Formula & Space group & Theory & Remark & Theoretical electronic band gap [eV] & observed \\
\hline
C4HBr2NO2 & P21/c & DFT-HSE06 & - & 2.96 & - \\
RbBaGaF6 & P-31c & DFT-HSE06 & - & 8.10 & - \\
CsNpOsO6 & Imma & DFT-HSE06 & - & 1.48 & - \\
CsNaAc2O4 & Cmcm & DFT-HSE06 & - & 4.31 & - \\
PdTcO5 & P1 & DFT-HSE06 & - & 2.27 & - \\
Cs2RbTlBr6 & P21/c & r2SCAN+rVV10 & - & 2.16 & - \\
TlGdS2 & R-3m & DFT-HSE06 & - & 2.25 & - \\
CsTl5O8 & C2/m & DFT-HSE06 & - & 1.24 & - \\
Ba2BiSbO6 & Fm-3m & DFT-HSE06 & - & 2.72 & - \\
HoAgTe2 & P-421m & DFT-HSE06 & 4f levels left out & 1.41 & - \\
IrInSn & F-43m & DFT-r2SCAN & - & 0.00 & - \\
Cs2UTe3O12 & R-3m & DFT-HSE06 & - & 0.00 & - \\
ReF5 & C2/c & DFT-HSE06 & - & 2.65 & - \\
1T-TiTe2 & P-3m1 & r2SCAN+rVV10 & - & 0.00 & band gap 0 eV (metallic, no gap) \\
Ca3PdAg8 & R3m & DFT-r2SCAN & - & 0.00 & - \\
GaAlSe2 & I4/mcm & DFT-HSE06 & - & 0.58 & - \\
Li4CuNi3O8 & C2/m & r2SCAN+U & - & 0.52 & - \\
Sc2Mg2Zr & I4/mmm & DFT-r2SCAN & - & 0.00 & - \\
C4H12F6N2Si & C2/c & DFT-HSE06 & - & 9.25 & - \\
BaPdTeO6 & P312 & DFT-HSE06 & - & 3.32 & - \\
K4Ce3PuS8 & R-3m & DFT-HSE06 & - & 2.55 & - \\
C8H13Br2NO4 & P21 & DFT-HSE06 & - & 4.58 & - \\
Y2RhPt & Amm2 & DFT-r2SCAN & - & 0.00 & - \\
Fe2RhCl8 & Cm & DFT-HSE06 & - & 1.27 & - \\
AuBiSb2 & C2/m & DFT-HSE06 & - & 0.00 & - \\
Na3YPa2Te6 & C2/m & r2SCAN+rVV10 & - & 0.00 & - \\
K-phase YSiO2N & C2/c & DFT-r2SCAN & - & 4.79 & - \\
BiHfTaO6 & P-31c & DFT-HSE06 & - & 3.55 & - \\
K2DyHoO4 & P2/m & DFT-HSE06 & 4f levels left out & 5.55 & - \\
DyNiZn & P-62m & DFT-r2SCAN & 4f levels left out & 0.00 & - \\
SrMnSn & P4/nmm & DFT-HSE06 & - & 0.18 & - \\
TlMnRuO6 & P312 & DFT-HSE06 & - & 2.00 & - \\